Calculated properties

- K3AgAu2Cl6 (C2/m): PBEsol D_calc 3.083 g cm⁻³, ⟨dNN⟩ 2.475 Å, lattice constant a 8.491 Å, unit-cell edge length b 14.56 Å, lattice constant c 7.735 Å, conventional unit cell angle β 110.4 °
- VRh2 (Cmcm): SevenNet-0 (machine-learned potential) formation energy -0.36 eV atom⁻¹
- Ba2CoGa (R3m), +1% uniaxial strain along [11-20], other dimensions held: r2SCAN+rVV10 mean density of states in a window of roughly ±0.2 eV centred on EF 1.186 states/eV per atom, strain energy per atom 0.364 meV atom⁻¹, stress along the uniaxial loading direction (positive for tension) 0.311 GPa
- AlB2-type zirconium diboride (P6/mmm): LDA mean density of states in a window of roughly ±0.4 eV centred on EF 0.106 states/eV per atom
- Sn4SiGe5 (R3m), at 0.5 GPa: r2SCAN lattice constant a 4.236 Å, lattice constant c 52.24 Å, D_calc 5.314 g cm⁻³, ⟨dNN⟩ 2.532 Å, shortest Ge–neighbor distance in the first coordination shell 2.396 Å, maximum first-shell bond length around germanium 2.614 Å
- SrYScTe4 (P2/m), +2.4% biaxial strain in the (001) plane, other dimensions held: PBEsol (remark: without LO-TO splitting) ω_max(Γ) 211 1/cm
- CuAu-type copper indium sulfide, -1% biaxial strain in the (001) plane: HSE06 lattice constant a 3.909 Å, lattice constant c 5.594 Å, D_calc 4.710 g cm⁻³, ⟨dNN⟩ 2.371 Å, shortest Cu–neighbor distance in the first coordination shell 2.337 Å, maximum first-shell bond length around copper 2.337 Å [experiment: unstrained CuInS2 (roquesite, I-42d): density = 4.8 g/cm³; unstrained CuInS2 (P-4m2): a = 3.932, c = 5.498 Å (single crystal, single-crystal X-ray diffraction)]
- titania(B) (C2/m), +2.25% shear strain between [001] and [010]: mTASK calculated energy band gap 3.88 eV [experiment: TiO2 (TiO2 (B), C2/m): band gap = 3.0 eV (n-type)]